BaSr2ZnSi2O8 [P-3m1], -2.25% biaxial strain in the (11-20) plane; PBEsol; calculated bandgap energy: 4.73 eV
Li2RaSiSe4 [I-42m]; HISS; Debye temperature from elastic constants: 226.2 K
LaGa₃ intermetallic [#59]; HSE06; electronic DOS in a window of about ±0.2 eV centered on the Fermi energy: 0.198 states/eV per atom
Zn₃Al intermetallic [#12], under biaxial strain of +1% in the (010) plane; HSE06 (remark: without LO-TO splitting); highest Γ-point phonon frequency: 260 1/cm
Al₂As₃In₂Sb [#115]; HSE06 (remark: without LO-TO splitting); highest Γ-point phonon frequency: 357 1/cm
Sc₃RuAl₂ intermetallic [#123]; HSE06; electronic DOS in a window of about ±0.4 eV centered on the Fermi energy: 0.275 states/eV per atom
RuAuF₆ (ruthenium gold fluoride) [#148]; RPA@r2SCAN (remark: not the ground state); E_form: -1.28 eV per atom
HfTaNbAu intermetallic [#139]; HSE06; electronic DOS in a window of about ±0.4 eV centered on the Fermi energy: 0.680 states/eV per atom; isotropic shear modulus μ (Hill approximation): 58.30 GPa; Hill Young's modulus EH: 156.9 GPa; highest zone-center phonon frequency of the computed cell: 218.1 1/cm; ΔE_mix vs. P4/mmm Ta₂NbAu and P4/mmm Hf₂NbAu: -15.78 meV per atom; ν (Hill average): 0.346
TlInBr₃ (thallium indium bromide) [#146]; HSE06; calculated bandgap energy: 1.78 eV
Ba₃S₂Te [#164], keeping the Pb₃S₂Te lattice; MVS; calculated bandgap energy: 1.45 eV
cadmium sulfide [#152]; HSE06 (remark: doubtful: the cell's symmetry or starting geometry may have kept it from a lower structure); calculated min. direct gap: 2.074 eV; vs experiment: CdS (wurtzite, P63mc): band gap 2.5 eV (bulk)
IrPt₂Pd intermetallic [#123], keeping the CoPt₂Pd lattice; HSE06 (remark: doubtful); electronic DOS in a window of about ±0.2 eV centered on the Fermi energy: 1.153 states/eV per atom
ScIn₃O₆ (scandium indium oxide) [#146]; r²SCAN; effective mass of electrons: 0.29 mₑ
AsBiSe₃ [#160]; rVV10 (remark: without LO-TO splitting); highest Γ-point phonon frequency: 199 1/cm
PtS₂Se₂Sn [#164]; r2SCAN+rVV10; calculated bandgap energy: 0.44 eV
SiSn [Iba2]; PBEsol; mean atomic volume: 24.1 Å^3/atom
anatase titanium dioxide [#141], sheared by +3% between the [001] and [100] axes; r²SCAN (remark: doubtful: the differences between the cells may be largely numerical noise or rounding); static dielectric constant κ: 46.6; vs experiment: unstrained TiO2 (anatase, I41/amd): static permittivity 31 (average over directions)
SrPdPt₂O₆ (strontium palladium platinum oxide) [#65]; PBEsol; isotropic shear modulus μ (Hill approximation): 58.09 GPa; Hill Young's modulus EH: 158.4 GPa; ν (Hill average): 0.363; polycrystalline longitudinal elastic wave velocity vl: 5.395 km s⁻¹; transverse wave speed cT in a polycrystalline solid: 2.501 km s⁻¹; Debye temperature from elastic constants: 364.7 K
ZrRhPdAu intermetallic [#47]; PET-MAD-S 1.6 (machine-learned potential); isotropic shear modulus μ (Hill approximation): 73.81 GPa; Hill Young's modulus EH: 193.1 GPa; ν (Hill average): 0.308; polycrystalline longitudinal elastic wave velocity vl: 4.589 km s⁻¹; transverse wave speed cT in a polycrystalline solid: 2.416 km s⁻¹; Debye temperature from elastic constants: 317.0 K
Cd4Cu [I4/mmm], on the lattice of Au4Cu; optB88-vdW; electronic DOS in a window of about ±0.2 eV centered on the Fermi energy: 0.289 states/eV per atom
CuInSn intermetallic [#11]; r2SCAN+SOC; E_form: 0.04 eV per atom
cobalt ditelluride [#58]; PBEsol; mean atomic volume: 20.9 Å^3/atom; vs experiment: volume 21.60 Å³/atom (diffraction)
IrPtCu intermetallic [#129]; MACE-MPA-0 (machine-learned potential); isotropic shear modulus μ (Hill approximation): 105.9 GPa; Hill Young's modulus EH: 276.2 GPa; elastic constant C11: 442.3 GPa; elastic constant C12: 142.5 GPa; elastic constant C13: 179.8 GPa; elastic constant C33: 271.8 GPa
Al₂As₃BiIn₂ [#160]; MS1; mean atomic volume: 27.9 Å^3/atom